GeSiO4 [P2_1] (at 3 GPa) was studied in DFT (PBEsol), where its maximum first-shell Si–neighbour separation r_max equals 1.632 angstrom and its relative change in volume ΔV/V_0 equals -13.09 %.

Cd4SnSiO8 [P2/m] was studied in DFT (PBEsol), where its mean atomic volume equals 12 Å³ per atom.

LuBiAl2O6 [Fm-3m] was studied in MACE-MPA-0 (machine-learned potential) (remark: without LO-TO splitting), where its highest-frequency Γ mode without LO–TO splitting equals 835 1/cm.

LiRhIn2 [Fm-3m] was studied in DFT (PBE), where its mean atomic volume equals 17 Å³ per atom.

Na2CuNbO4 [P-6m2] was studied in AM05, where its density of states within about 0.2 eV of the Fermi energy equals 0.207 states/eV per atom.

Within MACE-MPA-0 (machine-learned potential), LiBiZrTiO6 [Cm] (remark: without LO-TO splitting) is found to have a highest-frequency Γ mode without LO–TO splitting of 824 1/cm.

Within r2SCAN meta-GGA, Hg2Cd2S3Se [P3m1] is found to have a cell parameter a of 4.225 angstrom, a length of lattice vector c of 13.79 angstrom, a density ρ of 6.238 g/cm3, an average distance from each atom to its closest neighbor of 2.574 angstrom, a shortest S nearest-neighbour distance of 2.558 angstrom and a maximum first-shell S–neighbour separation r_max of 2.582 angstrom.

Within MACE-MPA-0 (machine-learned potential), LaYGa2O6 [P4/mmm] is found to have a K_0 of 187 GPa.

Within DFT (PBE), Re3B [Cmcm] (-2.4% uniaxial strain along [100], other dimensions held) is found to have a density of states within about 0.2 eV of the Fermi energy of 0.540 states/eV per atom and a σ (uniaxial, tension positive) of -15.86 GPa.

Within DFT (PBE), RuCo3Si4 [R3] (+2% biaxial strain in the (0001) plane, other dimensions held) is found to have an average distance from each atom to its closest neighbor of 2.337 angstrom, a shortest Co nearest-neighbour distance of 2.314 angstrom and a maximum first-shell Co–neighbour separation r_max of 2.850 angstrom.

Ge3Si [P-6m2] (uniaxially strained by +1% along [0001]) was studied in HSE06 hybrid DFT, where its theoretical lowest direct band-gap energy E_dir equals 0.984 eV.

Within HSEsol, HfVSe4 [Pc] is found to have a magnetic moment of 0.2 μ_B/atom.

Measurements on TiSi2 (Fddd) find a volume of 14.14 Å³/atom (diffraction). Within PET-OMat-S (machine-learned potential), TiSi2 [Fm-3m] is found to have a mean atomic volume of 17 Å³ per atom.

Within DFT (PBE), ZnFe2HfO6 [R3] (+0.75% shear strain between [0001] and [11-20]) is found to have a strain energy per atom of 0.089 meV atom⁻¹ and a shear stress of 0.307 GPa.

When H2O (ice I (hexagonal), P63/mmc) is measured, the formation enthalpy is -292.72 kJ/mol (273 K). Within PBE+D3(BJ), ice VIII (H2O) [I4_1/amd] is found to have a ΔE_f of -1.0 eV per atom.

MoAg [Cmmm] (uniaxially strained by -1% along [001]) was studied in PET-OMAD-S (machine-learned potential), where its frequency of the lowest Γ-point optical mode (negative values denote imaginary frequencies) equals 69.33 1/cm.

HfZrGe2O8 [I-4] (-0.8% isotropic strain within the (001) plane) was studied in DFT (PBE), where its mean atomic volume equals 11 Å³ per atom.

In2NP [R3m] was studied in r2SCAN meta-GGA, where its density ρ equals 5.588 g/cm3, its average distance from each atom to its closest neighbor equals 2.276 angstrom, its cell parameter a equals 3.842 angstrom, its length of lattice vector c equals 19.16 angstrom and its mean distance between the In site and its first-shell neighbors equals 2.266 angstrom.

CdSnPBi [R3m] was studied in PBE+D3(BJ), where its mean atomic volume equals 31 Å³ per atom.

Within HSE03, Li2FeTe2 [P-4m2] (remark: not the ground state) is found to have a magnetic moment of 0.8 μ_B/atom.

Within LDA (VWN), SnGeO2 [P4/nmm] (+1.6% isotropic strain within the (001) plane) (remark: doubtful) is found to have a directionally averaged hole effective mass (harmonic mean) of 0.949 m₀.

Sn3P2S3 [P-62m] was studied in DFT (PBEsol), where its mean atomic volume equals 21 Å³ per atom.

Within r2SCAN meta-GGA, HfZrNbN3 [I4mm] (+1.6% isotropic strain within the (001) plane) is found to have a density of states within about 0.2 eV of the Fermi energy of 0.353 states/eV per atom.

Within DFT (PBE), Sn3SeTe2 [P-3m1] (+2.4% isotropic strain within the (0001) plane) is found to have a strain energy per atom of 7.020 meV atom⁻¹ and a mean in-plane stress σ_∥ (positive = tensile) of 1.473 GPa.